Calculated properties

hybrid DFT (HSE06) gives Ca2SbI (R-3m) (on the lattice of Pb2SbI) a computed smallest direct gap of 2.128 eV. TASK predicts that BaAg₂SnS₄ (I222) (uniaxial strain ∥ [010]: -3.6%) has a computed smallest direct gap of 1.939 eV. DFT (PBEsol) gives Al₂BAs₃ (I4̄m2) (4 GPa) a computed smallest direct gap of 0.779 eV. DFT (r2SCAN) predicts that MgZn₅S₃Se₃ (P3m1) (under biaxial strain of -1.2% in the (0001) plane) has a computed smallest direct gap of 2.239 eV. hybrid DFT (HSE06) gives Al₆GaSb₃As₄ (R3m) a computed smallest direct gap of 0.676 eV and a hole mass (harmonic mean over directions) of 0.271 m_e. r²SCAN0 gives Ga₂SiSe (I4̄2d) (under biaxial strain of -1% in the (100) plane) a computed smallest direct gap of 2.763 eV. HSEsol predicts that K₂ThBr₆ (P3̄1m) (uniaxial strain ∥ [112̄0]: -2%) has a computed smallest direct gap of 5.603 eV. hybrid DFT (HSE06) gives Ca₂AuAs (Fm3̄m) a computed smallest direct gap of 0.403 eV. hybrid DFT (HSE06) gives Sb₃O₄Br (P4/mmm) a computed smallest direct gap of 2.311 eV and a median energy of the optical transitions of 6.622 eV. When Cd0.25Zn0.75S (alloy, P63mc) is measured, the band gap is 3.2 eV (film, optical absorption). DFT (r2SCAN) gives CdZn₃S₄ (R3m) (3 GPa) a computed smallest direct gap of 2.188 eV. DD-RSH-CAM gives CdPb₂S₃ (Immm) (biaxially strained by +1.6% in the (001) plane, cell otherwise fixed) a computed smallest direct gap of 1.765 eV. WC predicts that tetragonal zircon bismuth vanadium tetraoxide (I4₁/amd) (uniaxial strain ∥ [001]: +1.5%) has a computed smallest direct gap of 2.451 eV. DD-PBE0 gives SrSnN2 (I-42d) a computed smallest direct gap of 2.396 eV. PBEsol+D3(BJ) gives CuAu-ordered GaAlN2 (P-4m2) a computed smallest direct gap of 2.882 eV. DD-RSH-CAM predicts that K₂RbBiF₆ (R3) (under biaxial strain of +3% in the (112̄0) plane) has a computed smallest direct gap of 9.470 eV. hybrid DFT (HSE06) predicts that AuBiOS (Cmme) (remark: doubtful) has a computed smallest direct gap of 0.756 eV. HSE12 predicts that In3Al4P4As3 (R3m) has a computed smallest direct gap of 1.788 eV and a hole mass (harmonic mean over directions) of 0.273 m_e. hybrid DFT (HSE06) gives sodium hexafluorostannate(IV) (Na₂SnF₆) (P3̄1m) a computed smallest direct gap of 7.795 eV. hybrid DFT (HSE06) gives Lu₂BiSbO₆ (R3) a computed smallest direct gap of 4.184 eV. r²SCAN0 predicts that BeZn₃STe₃ (R3m) has a computed smallest direct gap of 3.200 eV. In the lab, Ga0.2In0.8N (alloy, P63mc) shows a band gap of 0.98 eV (film, 10 K, photoluminescence). hybrid DFT (HSE06) gives GaIn₄N₅ (Imm2) a computed smallest direct gap of 0.790 eV. hybrid DFT (HSE06) predicts that Cu₂InAlS₂Se₂ (C2) has a computed smallest direct gap of 1.786 eV. M06-HF predicts that Li2YScSeS3 (Pm) has a computed smallest direct gap of 7.335 eV. When CdTe (F-43m) is measured, the band gap is 1.45 eV (298 K). LC-ωPBE predicts that cadmium(II) telluride (CdTe) has a computed smallest direct gap of 6.030 eV.